r2SCAN+rVV10 predicts that SnTiO3 (P2_1/m) has a mean atomic volume of 14.0 Å³/atom.

PBEsol gives CaBi2HfO6 (R3) an enthalpy of formation of -2.30 eV atom⁻¹.

r2SCAN predicts that LiCu2VSeS3 (Cm) has a highest Gamma-point phonon wavenumber of the calculated cell of 473.5 cm^-1 and a ΔE_mix vs. P-42m LiCu2VSe4 and P-42m LiCu2VS4 of -1.931 meV/atom.

HSE06 gives Au5Ag (Cmmm) (ε_[010] = +1%, uniaxial) a density of electronic states g(E) within roughly 0.2 eV on either side of the Fermi level of 0.222 states/eV per atom.

PET-OMAD-S (machine-learned potential) gives BaCuAgSnGe (Imm2) (remark: without LO-TO splitting) a highest phonon wavenumber at q = 0 (without LO–TO splitting) of 191 cm^-1.

PBEsol predicts that Na4ZnAs2 (R-3m) (-2.4% biaxial strain in the (0001) plane, other dimensions held) (remark: without LO-TO splitting) has a highest phonon wavenumber at q = 0 (without LO–TO splitting) of 337 cm^-1.

r2SCAN predicts that BaSrAsI (R3m) ((11-20) in-plane biaxial strain of +0.8%) (remark: without LO-TO splitting) has a highest phonon wavenumber at q = 0 (without LO–TO splitting) of 147 cm^-1.

PBEsol gives InAl4P3N2 (R3m) an enthalpy of formation of -0.41 eV atom⁻¹.

PET-OMat-S (machine-learned potential) gives AlIn3AsSb3 (Cm) a mean atomic volume of 33.0 Å³/atom.

PBEsol gives Y2ZnIn (Fm-3m) (+1.5% (110) biaxial strain, out-of-plane dimension fixed) a frequency of the lowest Γ-point optical mode (negative values denote imaginary frequencies) of 98.31 cm^-1.

r2SCAN predicts that Ba2LaTaO6 (R-3) (ε_[1-100] = +0.8%, uniaxial) (remark: doubtful: a reported test of magnetic order or of stability may not show what is said of it) has a ΔE vs. the undeformed cell of -0.409 meV/atom.

r2SCAN+D3(BJ)+SOC gives AgAlSTe (Cc) a harmonic average of the effective mass of holes over crystal directions of 0.401 mₑ.

r2SCAN+rVV10 gives Ti2PtPd (Cmmm) a mean atomic volume of 15.2 Å³/atom.

r2SCAN+D3(BJ) gives BaZnOSe (P6_3mc) an electron band mass of 0.22 mₑ.

PBEsol predicts that HgTl2PbCl4 (C2/m) (-2% biaxial strain in the (100) plane) has a ΔE vs. the undeformed cell of 1.958 meV/atom and a mean in-plane normal stress in the tension-positive convention of -0.534 GPa.

r2SCAN+rVV10 gives Pb3Zn2Se5 (R3m) an a of 4.145 Å, a unit-cell parameter c of 54.66 Å, a volumetric mass density of 7.028 g/cm³, a ⟨dNN⟩ of 2.627 Å, a minimum first-shell distance around Pb of 2.853 Å and a distance from lead to the furthest atom in its first coordination sphere of 2.881 Å.

r2SCAN gives SrZn2MgGa (I4mm) a volumetric mass density of 4.678 g/cm³, a ⟨dNN⟩ of 2.763 Å, an a of 4.491 Å, a unit-cell parameter c of 11.00 Å and an average distance from the Mg site to its 5 nearest neighbors of 2.720 Å.

SCAN+rVV10 gives strontium zinc oxide (P3_121) an electron band mass of 0.37 mₑ.

r2SCAN predicts that Ti2CS (R3m) (using the Hf2CS cell parameters) has a ⟨dNN⟩ of 2.353 Å and an average distance from the Ti site to its 3 nearest neighbors of 2.259 Å.

HISS predicts that TiNi (Pmma) (on the lattice of TiPd) (remark: without LO-TO splitting) has a highest phonon wavenumber at q = 0 (without LO–TO splitting) of 184 cm^-1.

r2SCAN predicts that TaNb2VC4 (P3m1) (remark: without LO-TO splitting) has a highest phonon wavenumber at q = 0 (without LO–TO splitting) of 702 cm^-1.

v2-sregTM predicts that CrSeTe (P3m1) has a net magnetization of 0.82 μB/atom.

PBEsol gives Ag2SrI4 (C2/m) an average ε∞ of 4.469 and a direction-averaged n(0) of 2.114.

PBEsol gives half-Heusler YNiBi (under 2 GPa) an a of 6.345 Å, a volumetric mass density of 9.270 g/cm³, a ⟨dNN⟩ of 2.748 Å, a minimum first-shell distance around Ni of 2.748 Å, a distance from nickel to the furthest atom in its first coordination sphere of 2.748 Å and a volume change of -2.075 %. Experiment gives YNiBi (F-43m) at ambient pressure a = 6.412 Å (polycrystal).

PBEsol gives SrPdO3 (P6_3mc) a mean atomic volume of 13.7 Å³/atom.

mBEEF predicts that Si6GeC5 (P31m) has a ΔE_mix vs. P63mc SiC and P63mc SiGe of 225.4 meV/atom.

LDA gives Hf8Fe3Ni (P422) an enthalpy of formation of -0.29 eV atom⁻¹.

PBEsol gives ScAl2N3 (Imm2) an enthalpy of formation of -1.47 eV atom⁻¹.

r2SCAN+D4 predicts that gamma-InSe (R3m) has a calculated E_gap of 0.83 eV. In experiments on it, the band gap is 1.25 eV (γ, single crystal, 298 K, PL peak energy, exfoliated multilayer flake about 20 nm thick, photoluminescence).

r2SCAN0 gives Rb2KTcO4 (I-4) (under 2.5 GPa) a calculated Eg^dir of 3.643 eV.

PBEsol gives SrMgInZn (R3m) a density of electronic states g(E) within roughly 0.2 eV on either side of the Fermi level of 0.570 states/eV per atom, a Fermi-surface average of vF of 5.021 10⁵ m/s, a Hill shear modulus of 19.55 GPa, an isotropic Young's modulus in the Voigt–Reuss–Hill (VRH) scheme of 49.48 GPa, a single-crystal elastic constant C11 of 70.50 GPa and a single-crystal elastic constant C12 of 23.96 GPa.

PBEsol predicts that CoPdNi4 (P3m1) (+1.2% uniaxial strain along [11-20]) has a net magnetization of 0.76 μB/atom.